Computed values

## ThSb [Fm-3m], (001) surface, 12.6 Å film
GGA-PBEsol results
E_vac − EF: 3.6 eV

## MnP-type chromium monophosphide
GGA-PBEsol results
lattice parameter a: 5.288 Å
cell length b: 3.024 Å
c-axis lattice parameter: 5.898 Å
volumetric mass density: 5.843 g/cm3
average nearest-neighbor distance: 2.286 Å
shortest interatomic contact: 2.286 Å
measured: a = 5.36, b = 3.11, c = 6.02 Å (on the paper's own axes), density = 5.49 g/cm³ (theoretical density)

## SrMg2Bi2 [P-3m1]
GGA-PBE results
volume per atom: 33 Å³ per atom

## ordered Hf0.75Ti0.25O2 [No. 71]
GGA-PBEsol results
mean Hf–neighbor distance (6 nearest neighbors): 2.070 Å